Within revTPSS, cadmium tetraphosphide (P21/c, no. 14) (remark: doubtful: it includes the strain energy of another functional's geometry) is found to have an E_f of 0.0 eV atom⁻¹.
Within DFT (PBEsol), ordered In0.5Al0.5N (P3m1, no. 156) (uniaxial strain ∥ [0001]: +3%, transverse dimensions constant) is found to have a mean distance to the closest neighbouring atom of 1.995 Å, a minimum first-shell distance around N of 1.900 Å and a largest N–ligand distance in the first coordination shell of 2.225 Å.
Within MACE-MPA-0 (machine-learned potential), Cu3Ag3Sn2 (P4mm) (-1.5% biaxial strain in the (001) plane) is found to have a cell volume per atom of 17 A^3/atom.
AsBNP (P3m1, no. 156) was studied in DFT (PBEsol) (remark: doubtful: the cell is unstable against strain in DFT), where its elastic modulus C11 equals 146.0 GPa, its elastic modulus C12 equals 21.76 GPa, its elastic modulus C13 equals 34.80 GPa, its elastic modulus C33 equals 63.63 GPa and its elastic modulus C44 equals -27.55 GPa.
Within revPBE, Hf4VC5 (R-3m, no. 166) is found to have a near-Fermi-level density of states (DOS, window half-width ≈ 0.2 eV) of 0.282 states/eV per atom.
Co2SbAsS2 (P21, no. 4) (biaxial ε_∥ = -0.8%, (001) plane) was studied in DFT (PBE), where its a equals 5.670 Å, its lattice parameter b equals 5.674 Å, its unit-cell edge length c equals 5.743 Å, its mass density equals 6.806 g/cm³, its mean distance to the closest neighbouring atom equals 2.324 Å and its minimum first-shell distance around As equals 2.380 Å.
Within r2SCAN0, LiPb2LaTi4O12 (I4/mmm, no. 139) is found to have a computed minimum direct energy gap of 4.374 eV.
GeBi4Te7 (P-3m1, no. 164) was studied in GFN1-xTB (tight binding), where its cell volume per atom equals 29 A^3/atom.
Within PBE0@PBE, ordered Sn0.25Si0.75C (P-43m, no. 215) (uniaxially strained by -1% along [111]) is found to have a computed minimum direct energy gap of 3.105 eV.
ordered NiSi0.25Ge0.75 (Pm, no. 6) (biaxial ε_∥ = +2.4%, (010) plane) was studied in DFT (PBE), where its cell volume per atom equals 13 A^3/atom.
Within PET-OMat-S (machine-learned potential), V2Se8I (I422, no. 97) is found to have a cell volume per atom of 27 A^3/atom.
Within PET-OMAD-S (machine-learned potential), HfZr2WC4 (Cm, no. 8) (remark: without LO-TO splitting) is found to have a highest phonon wavenumber at q = 0 (without LO–TO splitting) of 685 cm^-1.
Within DFT (PBEsol), K2AgGaF6 (Fm-3m, no. 225) is found to have a cell volume per atom of 15 A^3/atom.
Within PW91, AgTaS3 (Amm2, no. 38) (remark: doubtful: it includes the strain energy of another functional's geometry) is found to have an E_f of -0.4 eV atom⁻¹.
Within DFT (PBE), Ba2PbSn3O9 (P4/mmm) (remark: doubtful) is found to have an orientationally averaged effective hole mass (harmonic average) of 1.511 m₀.
Hg2ZnSTe2 (Imm2) was studied in SevenNet-0 (machine-learned potential), where its cell volume per atom equals 31 A^3/atom.
Within DFT (PBEsol), lithium zinc phosphate (Pnma, no. 62) is found to have a cell volume per atom of 10 A^3/atom. Measurements on LiZnPO4 (Cc) find a volume of 11.97 Å³/atom (diffraction).
TiReSe4 (P-6m2, no. 187) was studied in SevenNet-l3i5 (machine-learned potential) (remark: doubtful: it includes the strain energy of another functional's geometry), where its E_f equals -0.5 eV atom⁻¹.
ordered Ni2Si0.5Ge0.5 (P-6m2, no. 187) (with the lattice vectors of Pd4SiGe) was studied in r2SCAN meta-GGA, where its near-Fermi-level density of states (DOS, window half-width ≈ 0.2 eV) equals 0.762 states/eV per atom.
Within GW (G0W0@PBE), ordered Mg0.5Zn0.5O (P3m1, no. 156) (biaxial ε_∥ = -1.5%, (0001) plane) is found to have a computed minimum direct energy gap of 3.590 eV. Measurements on Mg0.5Zn0.5O (alloy, P63mc) find a band gap of 4.5 eV (film).
zinc silicate-II was studied in DFT (PBE), where its cell volume per atom equals 12 A^3/atom. When Zn2SiO4 (R-3) is measured, the volume is 12.52 Å³/atom (diffraction).
titanium aluminide (R-3m, no. 166) was studied in DFT-LDA, where its near-Fermi-level density of states (DOS, window half-width ≈ 0.2 eV) equals 1.013 states/eV per atom and its average Fermi velocity equals 3.029 10⁵ m/s.
Within SevenNet-l3i5 (machine-learned potential), Ti3V3C4Si2 (P3m1) is found to have a wavenumber of the lowest-lying optical phonon at the Brillouin zone centre (negative if imaginary) of 66.95 cm^-1.
Within PET-MAD-S 1.6 (machine-learned potential), PbCdTe2 (R-3m) is found to have a cell volume per atom of 31 A^3/atom.